DFT results

| Compound | Symmetry | System | measured | Functional | Remark | Result |
|---|---|---|---|---|---|---|
| hexagonal LaHSe | P6₃/mmc, No. 194 | - | - | r2SCANh | - | calculated E_gap 3.09 eV |
| Hf5ON4 | I4/m | (310) surface | - | r²SCAN | - | surface formation energy 1.56 J/m² |
| monoclinic AlTiB₂O₆ | C2/c, No. 15 | - | - | r2SCAN+U | - | G-modulus 164 GPa; Young's modulus 397 GPa |
| triclinic CaLa₂Th(BO₃)₄ | P1̄, No. 2 | (11̄0) surface plane | - | r²SCAN | - | surface formation energy 0.84 J/m² |
| rhombohedral NaYMgTeSe₂ | R3m, No. 160 | (112̄0) surface plane | - | r²SCAN | - | surface formation energy 0.60 J/m² |
| orthorhombic Mg₂HgPo₃ | Fdd2, No. 43 | - | - | r²SCAN | - | incompressibility 33 GPa |
| rhombohedral Nb₂RhC | R3̄m, No. 166 | - | - | GGA-PBEsol | - | incompressibility 247 GPa |
| orthorhombic AgGaAl₄ | Cmcm, No. 63 | - | - | r2SCAN, from the optical spectrum | - | ħω_p (Drude) 7.22 eV |
| Bi3Ni2TaO9 | P3c1 | temperature: 300 | - | Boltzmann equation in r2SCAN+U | without scattering by spins | average lattice thermal conductivity at room temperature from the Boltzmann transport equation with r2SCAN+U 1.32 W/m·K; r2SCAN+U BTE phonon thermal conductivity κph in the direction of poorest heat conduction at room temperature 1.31 W/m·K; ratio of maximum to minimum directional lattice thermal conductivity at room temperature from the Boltzmann transport equation with r2SCAN+U 1.02 |
| orthorhombic FeCo₂B₃ | Cmcm, No. 63 | - | - | r²SCAN | - | formation enthalpy -0.24 eV atom⁻¹ |
| CuAu-ordered GaSb₀.₅As₀.₅ | P4̄m2, No. 115 | - | - | r2SCAN+rVV10 | - | G-modulus 40 GPa; Young's modulus 99 GPa |
| NaSbSe2 | Fd-3m | - | - | r2SCAN+rVV10 | - | atomic volume 25.3 Å³ per atom |
| monoclinic Cd₂NiMnO₄ | P2/c, No. 13 | temperature: 300 | - | r2SCAN+U | without scattering by spins | lattice thermal conductivity along the most conductive direction at room temperature (BTE, r2SCAN+U) 6.91 W/m·K; directionally averaged isotopically pure lattice thermal conductivity κ_lat at room temperature from the Boltzmann transport equation with r²SCAN+U 6.62 W/m·K; r2SCAN+U phonon thermal conductivity in the a direction at room temperature from Boltzmann transport theory 6.46 W/m·K; κ_lat,b (300 K, BTE, r²SCAN+U) 6.55 W/m·K; c-axis lattice thermal conductivity at room temperature from the Boltzmann transport equation with r2SCAN+U 6.87 W/m·K |
| rhombohedral KB₄N₄ | R3m, No. 160 | - | - | r2SCAN+rVV10, for the best-conducting or the mean polarisation | - | photon energy for an interband contribution of 1 to the imaginary permittivity (light polarized along the best-conducting direction or polarization-averaged) 5.27 eV; first plasmon energy Ep (best-conducting or mean polarisation) 1.78 eV |
| CsBaSb | P4/nmm | - | - | r²SCAN | - | formation enthalpy -0.98 eV atom⁻¹ |
| 3C-GaP | - | (110) surface plane | surface energy 0.94 J/m² ((110) face, fracture energy, fracture experiments) | r2SCAN+rVV10 | - | surface formation energy 1.06 J/m² |
| rhombohedral GaSiSbTe | R3m, No. 160 | - | - | HSE06+D3 | - | formation enthalpy -0.10 eV atom⁻¹ |
| ScMg3P3 | R3m | - | - | HSE | - | atomic volume 23.0 Å³ per atom |
| monoclinic Pb₇Sb₂F₂₀ | C2/m, No. 12 | - | - | r2SCAN+rVV10 | - | lowest optical phonon frequency at Γ 16 cm^-1; frequency of the highest optical mode at the Γ point (LO–TO splitting included) 556 cm^-1; out-of-plane static dielectric constant 34.58 |
| cubic MgScTi₆N₈ | Fm3̄m, No. 225 | - | - | r²SCAN | - | bandwidth of hyperbolic dispersion 0.00 eV; C* 18; CIELAB lightness 52; CIELAB red–green component 17; b* (yellowness/blueness) -4; minimum plasma energy over polarizations 5.78 eV |
| monoclinic Cu₆Ge₁₉O₃₂ | P2/m, No. 10 | - | - | r²SCAN | - | mass per unit volume 6.52 g cm⁻³; energy relative to competing phases 59 meV per atom; cohesive energy (E_coh) 4.77 eV atom⁻¹; density of states at the Fermi energy 0.07 per eV per atom |
| NiTe2 | Pnma | - | - | r²SCAN | - | magnetic moment 0.00 μB/atom |
| Li2MgNb4O8 | P2/m | - | - | r²SCAN | - | formation enthalpy -2.65 eV atom⁻¹ |
| hexagonal Li₂O₂ | - | - | optical gap 3.0 eV (powder, 295 K, UV/Vis diffuse reflectance) | HSE | - | calculated direct gap Eg^dir 4.44 eV |